Simulation summary

Formula	Symmetry	Functional	Result	experimental value
V6O13	C2/m	r2SCAN+U	rigidity modulus μ of the isotropic aggregate 73.7 GPa; tensile modulus (isotropic) 194 GPa; ν (polycrystalline) 0.318; single-crystal elastic constant C11 307 GPa; single-crystal elastic constant C12 144 GPa; single-crystal elastic constant C13 95.4 GPa	-
BaLa2In2S7	Pbam	MS2	volume 24.6 A^3/atom	-
Heusler Ni2MnIn	-	RPBE	volume 14.4 A^3/atom	volume 14.01 Å³/atom (diffraction)
C15 HoIr2	-	AM05	unit-cell parameter a 7.454 Å	a = 7.49 Å (diffraction)
tungsten(VI) chloride	R-3	optB88-vdW	computed direct gap Eg^dir 1.59 eV	-
Magnéli phase tetratitanium heptaoxide	-	DFT (r2SCAN)	ΔHf -3.25 eV per atom	formation enthalpy -3389.6 kJ/mol (298 K)
dimanganese silicate olivine	-	DFT-PBE	ΔHf -1.94 eV per atom	formation enthalpy -1730.5 kJ/mol (298 K)
lawrencite (iron dichloride)	R-3m	PBE0	computed energy band gap 4.41 eV	-